Simulation summary

Formula  Space group  System  Functional  Volume per atom [A^3/atom]  expt.
lithium (Li)  I4/mmm  -  HSEsol  20.6  Li (Im-3m): volume 21.61 Å³/atom (293 K, diffraction)
TiSi2  P6422  -  MS0  14.1  TiSi2 (Fddd): volume 14.14 Å³/atom (diffraction)
ordered Ta₀.₇₅Nb₀.₂₅Ru  I4/mmm  under uniaxial strain of +0.8% in the [110] direction  r2SCAN meta-GGA  15.9  -
Zr3GaC  Pm-3m  -  PET-OMat-S (machine-learned potential)  18.3  -
LiCrTe2  R-3m  -  DFT (PBEsol)  27.8  -
C₄H₇I₂NS₂  Cc  under uniaxial strain of +0.8% in the [010] direction  DFT (PBEsol)  15.5  unstrained C4H7I2NS2 (Cc): volume 15.58 Å³/atom (293 K, diffraction)
AlIrMgTi  F4̄3m  -  DFT (PBEsol)  14.9  -
MgCu2SiS4  Pmn21  -1% biaxial strain in the (001) plane  SevenNet-l3i5 (machine-learned potential)  18.7  unstrained MgCu2SiS4 (Pmn21): volume 18.83 Å³/atom (293 K, diffraction)